First-principles data

ordered SnS1.5Te0.5 (space group #164) (-0.5% (0001) biaxial strain) was studied in DFT (LDA), where its calculated smallest valence-to-conduction band gap at the same k-point equals 0.452 eV.
ScZnAlO4 (space group #160) (ε = -3.6% along [0001], all other strain components zero) was studied in PBE0, where its calculated smallest valence-to-conduction band gap at the same k-point equals 6.061 eV.
CsMg2Cd2As3 (space group #47) (keeping the CsMg2Zn2As3 lattice) was studied in HSEsol, where its calculated smallest valence-to-conduction band gap at the same k-point equals 1.093 eV.
RaSrSTe (space group #160) (+3% [0001] uniaxial strain) was studied in B3LYP, where its calculated smallest valence-to-conduction band gap at the same k-point equals 3.350 eV.
CuHg2AlS4 (space group I-4) was studied in DFT-HSE06, where its calculated smallest valence-to-conduction band gap at the same k-point equals 1.405 eV and its directional harmonic mean hole mass ⟨1/m_h*⟩⁻¹ equals 0.413 mₑ.
Within DFT-HSE06, Al7P2As2Sb3 (space group #160) is found to have a calculated smallest valence-to-conduction band gap at the same k-point of 1.145 eV and a directional harmonic mean hole mass ⟨1/m_h*⟩⁻¹ of 0.297 mₑ.
Within DFT-HSE06, Ga3NP2 (space group #44) (+1.6% (001) biaxial strain) is found to have a calculated smallest valence-to-conduction band gap at the same k-point of 1.225 eV.
Within DFT-HSE06, AlB2P2As (space group #44) (+1% (100) biaxial strain, out-of-plane dimension fixed) is found to have a calculated smallest valence-to-conduction band gap at the same k-point of 0.997 eV, an energy relative to the unstrained structure of 3.154 meV per atom and a mean in-plane stress (negative in compression) of 3.279 GPa.
K2PdCl4 (space group P4/mmm) was studied in DFT-HSE06, where its calculated smallest valence-to-conduction band gap at the same k-point equals 3.046 eV. In experiments on K2PdCl4 (P4/mmm), the optical gap is 1.83 eV (single crystal, 8 K, optical absorption).
Within DFT-HSE06, ordered Cd0.5Mg0.5S0.25Te0.5Se0.25 (space group #38) is found to have a calculated smallest valence-to-conduction band gap at the same k-point of 1.971 eV.
Within DFT-HSE06, BeGeP2 (space group #122) is found to have a calculated smallest valence-to-conduction band gap at the same k-point of 1.909 eV.
Within DFT-PBEsol, MgCdZnSe3 (space group #1) is found to have a calculated smallest valence-to-conduction band gap at the same k-point of 1.347 eV.
CaCrO4 (space group I41/amd) was studied in PBEsol+U, where its calculated smallest valence-to-conduction band gap at the same k-point equals 2.401 eV.
NaCd2InSe2S2 (space group #42) was studied in r²SCAN+D3(BJ), where its calculated smallest valence-to-conduction band gap at the same k-point equals 1.692 eV.
In2C3N6 (space group #12) was studied in GW (G0W0@r²SCAN), where its calculated smallest valence-to-conduction band gap at the same k-point equals 3.280 eV.
KSeO2F (space group #11) (+0.8% [100] uniaxial strain) was studied in GW (G0W0@r²SCAN), where its calculated smallest valence-to-conduction band gap at the same k-point equals 7.150 eV.
Within DFT-HSE06, alpha-Bi2O3 (space group P21/c) (-0.8% biaxial strain in the (001) plane) is found to have a calculated smallest valence-to-conduction band gap at the same k-point of 3.570 eV. When unstrained Bi2O3 (β, tetragonal, P-421c) is measured, the band gap is 2.58 eV.
Ba3Mg2Cu2As4 (space group P-3m1) was studied in TASK, where its calculated smallest valence-to-conduction band gap at the same k-point equals 1.315 eV.
Within DFT-r2SCAN, ordered LiGaS1.5Se0.5 (space group #5) (under +2.25% shear between [001] and [010]) is found to have a calculated smallest valence-to-conduction band gap at the same k-point of 3.349 eV.
Ga2PbBr6 (space group #146) was studied in rVV10, where its calculated smallest valence-to-conduction band gap at the same k-point equals 2.069 eV.
Within DFT-HSE06, MgCd5Te6 (space group #21) (under +1.5% shear between [010] and [001]) is found to have a calculated smallest valence-to-conduction band gap at the same k-point of 1.745 eV, an energy relative to the unstrained structure of 0.495 meV per atom and a shear stress τ of 0.301 GPa.
Li4CuNBrCl (space group Imm2) was studied in evGW@r²SCAN, where its calculated smallest valence-to-conduction band gap at the same k-point equals 2.854 eV.
Within PBE0, Ga2Se3 (space group Imm2) (on the lattice of Ga2S3) is found to have a calculated smallest valence-to-conduction band gap at the same k-point of 2.600 eV. Experimentally, unstrained Ga2Se3 (α, sphalerite, F-43m) has a smallest direct gap of 2.1 eV.
GaAl2BAs4 (space group Amm2) was studied in DFT-PBEsol, where its calculated smallest valence-to-conduction band gap at the same k-point equals 0.343 eV.